MgLi2SnTe4 in I-4 by PBEsol => density 4.303 g/cm³, mean distance to the nearest neighbour 2.730 Å, lattice constant a 6.439 Å, lattice constant c 12.42 Å, mean distance from the Li site to its 4 nearest neighbours 2.740 Å
LiAgSc2Se3Te in P1 by r2SCAN (remark: doubtful) => hole mass (harmonic mean over directions) 2.135 m_e
K2NiF4-type Ca2SiO4 in I4/mmm, +2% biaxial strain in the (100) plane by HSE06 => lattice constant c 11.88 Å, density 3.755 g/cm³, mean distance to the nearest neighbour 1.967 Å, shortest distance from O to its first shell of neighbours 1.761 Å, longest distance from O to its first shell of neighbours 1.822 Å, strain normal to the (100) plane -1.324 % [lab value: unstrained Ca2SiO4 (I4/mmm): a = 3.564, c = 11.66 Å (powder); unstrained Ca2SiO4 (β, P21/c): density = 3.28 g/cm³ (293 K)]
NbW2RuC4 in Cmm2 by LDA => density of states within about 0.2 eV of the Fermi level 0.260 states/eV per atom
Pb3MoO6 in R-3 by HSE06 => energy of formation -1.4 eV per atom
CuMn2InTe4 in I-42m by MACE-MPA-0+D3(BJ) (machine-learned potential) (remark: without LO-TO splitting) => top optical phonon 184 cm⁻¹
AuSn in Fm-3m by SCAN (remark: doubtful: it includes the strain energy of another functional's geometry) => energy of formation -0.2 eV per atom [lab value: AuSn (P63/mmc): formation enthalpy = -30.5 kJ/mol (at 273 K, by metal solution calorimetry)]
Sr4BaO5 in I4/mmm by PBEsol (remark: without LO-TO splitting) => top optical phonon 438 cm⁻¹
MgCd2Zn2S5 in Imm2 by r2SCAN (remark: without LO-TO splitting) => top optical phonon 390 cm⁻¹
Hg3SSe2 in P3m1, at 4 GPa by PBEsol => volume 26 Å³ per atom
SrGa2H2 in P-3m1 by PET-OMAD-S (machine-learned potential) (remark: without LO-TO splitting) => top optical phonon 1314 cm⁻¹
PbSn in R-3m by r2SCAN => density of states within about 0.2 eV of the Fermi level 0.154 states/eV per atom